Computed values

formula & space group & system & method & remark & result & measured \\
\hline
Se7 Te3 Ti2 V3 & #156 & - & r2SCAN+rVV10 & - & density 5.739 g/cc; average nearest-neighbor distance ⟨d$_{NN}$⟩ 2.563 Å; unit cell dimension a 3.549 Å; unit-cell parameter c 31.42 Å; average nearest-neighbor distance at the 6-coordinate V site 2.582 Å & - \\
Co4 Ni1 & #71 & (100) in-plane biaxial strain of +1.6%, no out-of-plane cell relaxation & GGA-PBEsol & - & density of states within about 0.2 eV of the Fermi energy 1.140 states/eV per atom; spin polarisation near the Fermi level -73.68 %; largest atomic spin magnetic moment 1.656 Bohr magnetons; strain energy E$_s$ 8.735 meV per atom; mean in-plane stress (negative in compression) 8.266 GPa & - \\
Co2PtNi3 & R-3m & - & EAM (force field) & - & lowest optical-branch frequency at the BZ center (negative for an imaginary mode) 78.87 cm-1 & - \\
Fe1 Ga1 Sn1 Zr6 & #174 & -1% biaxial strain parallel to (0001) & mBEEF & - & density of states within about 0.2 eV of the Fermi energy 1.088 states/eV per atom; strain energy E$_s$ 2.636 meV per atom; mean in-plane stress (negative in compression) -2.068 GPa & - \\
C$_8$H$_4$N$_2$ & #14 & - & rVV10 & - & heat of formation 0.1 eV per atom & - \\
CBr4 & I-42m & - & r2SCAN+D3(BJ) & - & optical transition energy (median) 9.039 eV & - \\
Cd1 Mg2 O4 Zn1 & #65 & - & r²SCAN & - & volume per atom 11 Å³/atom & - \\
MnB$_2$ (manganese diboride) & #59 & - & PBEsol+SOC & - & density of states within about 0.2 eV of the Fermi energy 0.518 states/eV per atom; largest atomic spin magnetic moment 0.365 Bohr magnetons; maximum absolute site-resolved orbital moment m$_{orb}$ 0.004 Bohr magnetons & MnB2 (P6/mmm): ordered moment 2.6 μB (powder, for Mn, neutron diffraction) \\
AgZn2GaS4 & Aem2 & - & r²SCAN & - & electron band mass 0.18 m₀ & - \\
Cl2 Hg1 O2 Pb2 & #12 & -1.2% biaxial strain parallel to (010) & HSE & - & calculated band gap 3.1 eV & - \\
Nb2 S2 Se4 V1 & #156 & - & LDA & - & magnetic moment 0.0 μ_B/atom & - \\
HfPtS3Te & P3m1 & - & LDA & doubtful: the gap is so narrow that the bands may be inverted & electron band mass 0.60 m₀ & - \\
Cr1 P1 Pt6 & #123 & - & GGA-PBEsol & - & volume per atom 15 Å³/atom & - \\
Ge1 Nb1 Zr1 & #129 & - & MACE-MPA-0 (machine-learned potential) & without LO-TO splitting & highest phonon wavenumber at q = 0 (without LO–TO splitting) 263 cm-1 & - \\
Mo3 Pt5 & #25 & uniaxial ε_[100] = +3.6%, ε$_⊥$ = 0 & r²SCAN & doubtful & strain energy E$_s$ 21.34 meV per atom & - \\
ZrSi2-type hafnium digermanide & - & -1% axial strain in the [001] direction & CHGNet 0.3.0 (machine-learned potential) & - & volume per atom 18 Å³/atom & unstrained HfGe2 (Cmcm): volume 18.03 Å³/atom (diffraction) \\